DFT results

crystal & symmetry & system & method & remark & result & expt. \\
\hline
Ca16Si14BAsN32 & P2 & - & hybrid DFT (HSE06) & - & calculated band gap 5.1 eV & - \\
TeO2 & I41/amd & - & hybrid DFT (HSE06) & - & atomic volume 16 Å3/atom & TeO2 (P41212): volume = 14.70 Å³/atom (diffraction) \\
Be2SiP2Se & I-4m2 & - & DFT (r2SCAN) & - & elastic shear modulus 69 GPa; Young's modulus 167 GPa & - \\
YTiO3 & P2_1 & - & HSE06, on the structure from r²SCAN+U & - & optical dielectric constant ε∞ calculated with HSE06 5.98 & YTiO3 (Pnma): electronic permittivity = 4.1 (along a, 25 K, far-infrared ellipsometry) \\
CuAu-ordered CuGaS2 & P-4m2 & - & DFT (r2SCAN) & - & theoretical density 4.42 g/cm³; formation energy with respect to competing phases 10 meV atom⁻¹; cohesive energy (E_coh) 3.86 eV atom⁻¹ & CuGaS2 (gallite, I-42d): density = 4.37 g/cm³ (X-ray density) \\
NiSn(BO3)2 & R-3 & temperature: 300 & r²SCAN+U & without scattering by spins & largest eigenvalue of κ_lat (r2SCAN+U, phonon BTE, T = 300 K) 18.27 W m⁻¹ K⁻¹; average κL at room temperature without isotope scattering (r2SCAN+U, phonon BTE) 17.78 W m⁻¹ K⁻¹; κL along a at room temperature (BTE, r2SCAN+U) 18.27 W m⁻¹ K⁻¹; b-axis κL at room temperature from the phonon BTE with r2SCAN+U 18.27 W m⁻¹ K⁻¹; κL along c at room temperature (r2SCAN+U, phonon BTE) 14.62 W m⁻¹ K⁻¹ & - \\
Cu2Ge3As2Te2 & Pc & wavelength: 1064, thickness: 10 & r²SCAN+rVV10 & - & minimum ħω_p over polarizations 0.16 eV; ratio of the second-largest to the largest principal plasma energy 0.68; reflectivity at 1064 nm 41 %; −ε′/ε″ (1064 nm) 0.00; lightness index L* 64; a* (+ red, − green) -2 & - \\
PbPoO3 & Cc & - & DFT (r2SCAN) & - & formation energy -1.1 eV atom⁻¹ & - \\
Hf2ZrN4 & Cmcm & - & hybrid DFT (HSE06) & - & calculated band gap 0.8 eV & - \\
Na7CN2 & C2/m & - & DFT (r2SCAN) & - & transport spin polarisation Pt (negative for minority spin) 0.00 %; largest plasma energy ħω_p along any direction 4.76 eV; bulk resistivity times mean free path, ρ0λ 27.2 10⁻¹⁶ Ω m²; resistivity × electron MFP, best axis 18.2 10⁻¹⁶ Ω m²; Fermi velocity (RMS average) 7.93 10⁵ m/s; Drude plasma frequency for E ∥ a 4.76 eV & - \\
Dy6MgSc2HfS14 & P2/m & - & r²SCAN+rVV10 & - & atomic volume 21 Å3/atom & - \\
Cu4Se3 & R-3m & - & r²SCAN, from the Fermi surface & - & average plasma frequency (r2SCAN) 3.24 eV & - \\
Cu2CdSiTe4 & I-4 & temperature: 600, bands: hse06, carriers: electrons, doping: 19 & r²SCAN's bands fitted to HSE06's (with spin-orbit coupling) & - & HSE06 band gap of the underlying bands, including spin–orbit coupling 1.00 eV & - \\
ordered Mg0.5Zn0.5Se & R3m & - & r²SCAN+rVV10 & - & elastic shear modulus 22 GPa; Young's modulus 58 GPa & - \\
GeAsTe3 & R-3 & - & hybrid DFT (HSE06) & - & atomic volume 37 Å3/atom & - \\
ZnGa6 & R-3 & - & DFT (r2SCAN) & - & atomic volume 18 Å3/atom & - \\
TaMnRu2 & Fm-3m & - & DFT (r2SCAN) & - & atomic volume 15 Å3/atom & - \\
TiSeI(100) & P2_1/c & - & r²SCAN+rVV10 & - & surface energy γ 0.1 J/m^2 & - \\
Cs5NiO4 & P2_1/c & temperature: 300 & Boltzmann equation in PET-OMat, on a structure that the potential relaxed and DFT didn't & - & phonon ⟨Γ/ω⟩ at room temperature (MLIP, BTE) 9.65 % & - \\
In3S4 & Fd-3m & - & DFT (r2SCAN) & - & relative spread of the superconducting gap over the Fermi surface (r2SCAN, with any SOC correction) 40 %; defect-free London length λL calculated with r2SCAN, including the spin-orbit correction if any 87 nm; clean-limit coherence length (r2SCAN, with any SOC correction) 22 nm; λ × mean-squared phonon energy from r2SCAN (SOC correction included, if any) 367 meV²; ω_log (r2SCAN, with any SOC correction) 9.9 meV & - \\
ScNb2N2H & P-3m1 & (01-12) surface & DFT (r2SCAN) & - & surface energy γ 2.1 J/m^2 & - \\
ordered Ba0.5Ca0.5ZnO2 & Cm & - & DFT (r2SCAN) & - & net spin moment 0.0 μB/atom & - \\
Co3Be4B2 & P-62m & spin-orbit: if heavy & DFT (r2SCAN) & - & ωln 30.7 meV; λ × mean-squared phonon energy from r2SCAN (SOC correction included, if any) 513 meV² & - \\
KNbO2F2 & Ama2 & - & DFT (r2SCAN) & - & high-frequency relative permittivity 3.18; lowest optical phonon frequency ω_opt(Γ) 32 cm⁻¹; ω_max(Γ) with LO–TO splitting 896 cm⁻¹; mean polar phonon frequency 33 cm⁻¹ & - \\
Cu3Au-type HfPt3 & - & - & r²SCAN, with independent particles & - & k_film(193 nm) 2.13; refractive index n of the film at 193 nm 1.49 & - \\
KNa2PO4 & Pna2_1 & - & DFT (PBEsol) & - & bulk modulus B 41 GPa & - \\
Ni3P2 & C2/m & - & r²SCAN, quasi-harmonic to first order & - & r2SCAN-calculated average linear thermal expansivity at room temperature 13.6 10⁻⁶/K; average linear thermal expansion coefficient from 300 to 1000 K calculated with r2SCAN 14.7 10⁻⁶/K; average Grüneisen parameter at room temperature (r2SCAN) 2.08; αV BT (300 K, r²SCAN) 6.62 MPa/K & - \\
ordered Ga0.2Al0.8As & P2_1 & temperature: 300 & hybrid DFT (HSE06) & - & lattice thermal conductivity along the c axis at room temperature (BTE, HSE06) 36.68 W m⁻¹ K⁻¹ & - \\
Mg2ZnO3 & Immm & temperature: 300 & DFT (r2SCAN) & - & κL,c(300 K) from DFT (r2SCAN) + phonon BTE 15.37 W m⁻¹ K⁻¹ & - \\
ordered Ga0.5Al0.5P & P6_3mc & carriers: holes & PBEsol, with HSE06's band energies & - & acoustic-phonon contribution to the hole resistivity, to the nearest 5% 15 %; hole density-of-states effective mass (HSE06 bands) 0.82 mₑ & - \\
BaCaMgWN4 & P2_1/c & - & Boltzmann equation in r²SCAN & - & fractional contribution of intermode tunnelling to κph at room temperature from the phonon Boltzmann equation in r2SCAN 9.21 %; ratio of maximum to minimum directional lattice thermal conductivity at room temperature from the Boltzmann transport equation with the r2SCAN functional 1.64; lattice contribution to the thermal conductivity along the least conducting axis at room temperature, calculated by solving the BTE with the r²SCAN functional 3.02 W m⁻¹ K⁻¹; r2SCAN average phonon linewidth-to-frequency ratio at room temperature 2.0 %; average lattice thermal conductivity at room temperature from the Boltzmann transport equation with r2SCAN 3.88 W m⁻¹ K⁻¹ & - \\
Y3P2Te & P-3m1 & - & r²SCAN+rVV10 & - & formation energy -1.9 eV atom⁻¹ & - \\